Calculated properties

compound  symmetry  system  theory  remark  result  experimental value
ferroelectric LiNbO3  R3c  Zn substituting for Li, 1 in 8  hybrid DFT (HSE06)  doubtful  net spin moment of the cell 0.500 μB; largest spin moment on one atom 0.062 μB  -
TiCu2Al  Fm-3m  Ge substituting for Ti, 1 in 8  DFT (r2SCAN)  -  density of states within about 0.4 eV of the Fermi level 0.350 states/eV per atom  -
Cr3PdN  R-3m  Sn substituting for Pd, 1 in 7  PBEsol+DMFT  not the ground state  largest lasting moment of a d shell in the paramagnet 0.913 μB; largest instantaneous moment of a d shell 2.265 μB  -
rhombohedral Y<sub>2</sub>Fe<sub>3</sub>Al  R-3m, No. 166  neutral V<sub>Y</sub>, periodic cell with 24 atoms  DFT (LDA)  -  density of states within about 0.4 eV of the Fermi level 1.104 states/eV per atom; spin polarisation near the Fermi level -38.46 %; largest spin moment on one atom 1.990 μB  -
orthorhombic AlB<sub>2</sub>PAs<sub>2</sub>  Imm2, No. 44  -  hybrid DFT (HSE06)  -  calculated band gap 1.29 eV  -
orthorhombic K<sub>2</sub>CdO<sub>2</sub>(010)  Pbcn, No. 60  d<sub>slab</sub> = 9.2 Å  DFT (PBEsol)  -  electron affinity 2.20 eV  -
orthorhombic SrY<sub>2</sub>Te<sub>4</sub>  Cmcm, No. 63  Se<sub>Te</sub> (next to 4 Y), site fraction 1/16  r²SCAN+rVV10  -  calculated widest gap near the Fermi level 0.814 eV; calculated gap between filled and empty levels 0.814 eV  -
cubic RhNiZn<sub>2</sub>(110)  Fm-3m, No. 225  d<sub>slab</sub> = 8.2 Å  vdW-DF3-opt2  -  density of states within about 0.2 eV of the Fermi level 0.514 states/eV per atom  -
hexagonal antiperovskite NaBa<sub>3</sub>N  -  -  DFT (r2SCAN)  doubtful  energy of formation -0.41 eV per atom  -
tetragonal Au<sub>3</sub>Ag<sub>12</sub>Cu  P4/mmm, No. 123  Hg<sub>Au</sub> (site 1 of 2), site fraction 1/6  HSEsol  -  density of states within about 0.4 eV of the Fermi level 0.242 states/eV per atom  -
Ni3Si  I4/mmm  (100) surface, 8.7 Å film  DFT (LDA)  -  work function 4.84 eV  -
tetragonal CaFeNiAs<sub>2</sub>  I-4m2, No. 119  -  DFT (PBEsol)  not the ground state; without LO-TO splitting  top optical phonon 284 cm⁻¹  -
Au3Cu  R-3m  -  DFT (r2SCAN)  -  volume 16.2 Å³ per atom  Au3Cu (Pm-3m): volume 15.76 Å³/atom (diffraction)
cubic MgScIrNi(110)  F-43m, No. 216  d<sub>slab</sub> = 4.4 Å  hybrid DFT (HSE06)  doubtful: it includes the strain energy of another functional's geometry  surface energy 1.52 J/m²  -
TeAsI  P21/m  sheet, 3 layers  r²SCAN+D3(BJ)  -  calculated smallest direct gap 1.123 eV  -
monoclinic WTi<sub>2</sub>VC<sub>4</sub>(010)  C2/m, No. 12  d<sub>slab</sub> = 4.5 Å  HSEsol  -  calculated band gap 0.00 eV  -